First-principles data

* Sr₂PbSnO₆ (P4/mmm): MACE-MPA-0 (machine-learned potential) volume 15 Å³ per atom
* AuCuCo2As2 (P-4m2): PET-OMat-S (machine-learned potential) volume 15 Å³ per atom
* NiPS₃ (C2/m): LDA largest spin moment on one atom 1.031 μB [observed: ordered moment = 1.05 μB (for Ni, by neutron diffraction)]
* anatase-type ZrO₂, +3% equibiaxial strain in (001): PBEsol static permittivity 20 [observed: unstrained ZrO2 (phase not stated): static permittivity = 25 (approximate value)]
* NbMo₃N₄ (P6̄m2), -2% equibiaxial strain in (101̄0): PBE density of states within about 0.2 eV of the Fermi level 0.335 states/eV per atom
* Pb6C5Ge (P3m1): r²SCAN (remark: doubtful: it includes the strain energy of another functional's geometry) energy of formation 1.2 eV per atom
* tetragonal PbTiO3 (P4mm): LDA calculated smallest direct gap 1.739 eV
* beta-Ge₃N₄ (P6₃/m), +2% biaxial (0001) strain at constant perpendicular cell length: BLYP (remark: doubtful) hole mass (harmonic mean over directions) 4.180 m_e
* InGaNSb (Pmm2): PBE density of states within about 0.2 eV of the Fermi level 0.307 states/eV per atom, mean Fermi velocity 7.092 10⁵ m/s
* spinel-type Fe₂AlO₄, +1.2% [001]/[110] shear strain: MACE-MPA-0 (machine-learned potential) energy relative to the unstrained cell -3.444 meV/atom, shear stress -0.606 GPa
* ordered Sn₁.₅Ge₁.₅N₄ (R3), -2.4% biaxial (0001) strain at constant perpendicular cell length: PBEsol calculated band gap 1.0 eV
* ReMoTe₄ (P6̄m2): r²SCAN+rVV10 (remark: doubtful: it includes the strain energy of another functional's geometry) energy of formation -0.1 eV per atom
* Sc2InBN4 (P3m1): B3LYP calculated band gap 2.3 eV
* CaMnSO₂ (P4/mmm), 4 GPa: LDA lattice constant a 3.680 Å, lattice constant c 4.568 Å, density 4.270 g/cm³, mean distance to the nearest neighbour 2.081 Å, shortest distance from Mn to its first shell of neighbours 1.840 Å, longest distance from Mn to its first shell of neighbours 1.840 Å
* MoCoSi (F4̄3m), at the lattice parameters of HfCoSi: LDA density of states within about 0.2 eV of the Fermi level 1.531 states/eV per atom, mean Fermi velocity 1.622 10⁵ m/s, largest spin moment on one atom 0.240 μB
* 6H-SiC (P6₃mc), +1.6% equibiaxial strain in (0001): PBE calculated band gap 1.9 eV [observed: unstrained SiC (6H, P63mc): band gap = 3.0 eV (300 K)]